DFT results

tetragonal RuNbO4 in I41md, #109, (110) surface, 4.8 Å thick film by r²SCAN → ionization potential 6.77 eV
beta-NaN3, (10-10) surface, 5.3 Å thick film by LDA → ionization potential 4.50 eV
CuI in P-3m1, sheet, 1 layer by HISS+SOC → ionization potential 5.67 eV [measured: CuI (F-43m): ionisation energy = 6 eV (photoemission threshold)]
rutile MgF2 in P42/mnm, (110) surface, 13.1 Å film by r2SCAN+D4 → ionization potential 9.37 eV
CsBaIrH6 in F-43m, (110) surface, 8.8 Å film by vdW-DF → ionization potential 3.79 eV
cubic NaBaHgBi in F-43m, #216, (110) surface, 8.5 Å thick film by r2SCAN+SOC → ionization potential 3.26 eV
tetragonal SnGe4 in I41/a, #88, (101) surface, d_slab = 9.9 Å, hydrogen termination by PBEsol → ionization potential 4.57 eV
monoclinic HfPt4S4Se6 in C2/m, #12, two-dimensional structure, N = 2 layers by rVV10 → ionization potential 5.49 eV
Tl2MnSiSe4 in I-42m, (100) surface, 4.0 Å film by PBEsol (remark: not the ground state) → ionization potential 4.85 eV
orthorhombic In4AlP2Sb3 in Imm2, #44, (010) surface, 8.8 Å thick film by r²SCAN → ionization potential 4.70 eV
trigonal BaZn2Bi2 in P-3m1, #164, (10-11) surface, 3.6 Å thick film by HSE06 → ionization potential 4.15 eV
orthorhombic Mg2HgZn2Te5 in Imm2, #44, (100) surface, 4.4 Å thick film by HSE06 → ionization potential 6.00 eV
Cs2N3Br in P4/mbm, (100) surface, 6.3 Å film by r²SCAN → ionization potential 5.24 eV
trigonal HfSnPtS6 in P312, #149, two-dimensional structure, 1 monolayer by rVV10 → ionization potential 6.71 eV
Sr2CoTcO6 in I4/m, (100) surface, 5.5 Å film by HISS (remark: not the ground state; doubtful: this k-mesh is coarse for a metal) → ionization potential 5.88 eV
monoclinic YHSe2 in P21/m, #11, two-dimensional structure, N = 2 layers by vdW-DF2 → ionization potential 6.13 eV
monoclinic Ba2SiO2S2 in P21/m, #11, (010) surface, 15.1 Å thick film by HSE06 → ionization potential 6.07 eV
tetragonal SrPdTe in I41md, #109, (110) surface, 18.8 Å thick film by r2SCAN+rVV10 → ionization potential 3.73 eV
orthorhombic Ge2SSe in Pmc21, #26, two-dimensional structure, N = 2 layers by rev-vdW-DF2 (remark: doubtful) → ionization potential 4.91 eV [measured: Ge2SSe (alloy, Pnma): ionisation energy = 5.6 eV (XPS)]
rhombohedral CdZnSe2 in R3m, #160, (11-20) surface, 8.3 Å thick film by HSE06 → ionization potential 6.34 eV
orthorhombic MgZrN2 in Pnma, #62, (100) surface, 9.6 Å thick film by r2SCAN+D3(BJ)-ATM → ionization potential 4.31 eV
monoclinic HgZn2Se3 in Cc, #9, (010) surface, 6.2 Å thick film by r²SCAN → ionization potential 5.77 eV
T-YNbO4, (001) surface, 8.2 Å thick film by HSE12 → ionization potential 8.68 eV
monoclinic Ga3Al2P2Sb3 in Cm, #8, (010) surface, 4.1 Å thick film by PBEsol+D3(BJ) → ionization potential 5.12 eV
orthorhombic BaPdS2 in Cmcm, #63, (110) surface, 5.7 Å thick film by PBEsol → ionization potential 3.37 eV
InGa3Se4, neutral Ga vacancy defect (VGa) (site 1 of 3) in a sheet, 32-atom host supercell by HISS → ionization potential 6.31 eV
hexagonal YHBrI in P63mc, #186, two-dimensional structure, 1 monolayer by r2SCAN+rVV10 (remark: doubtful) → ionization potential 6.40 eV
orthorhombic MgCd2Hg2Te5 in Imm2, #44, (010) surface, 9.2 Å thick film by PBEsol → ionization potential 5.19 eV
orthorhombic CuSbSe in Pmn21, #31, (100) surface, 3.8 Å thick film by v2-sregTM → ionization potential 4.75 eV
SrHgO2, slab cut parallel to the (11-20) plane, thickness ≈ 12 Å by PBEsol → ionization potential 4.46 eV
monoclinic HgZn4S3Te2 in Cm, #8, (010) surface, 8.1 Å thick film by HSE06 → ionization potential 6.14 eV
NaLi2LaP2 in P-3m1, (11-20) surface, 8.6 Å film by HSE06 → ionization potential 4.02 eV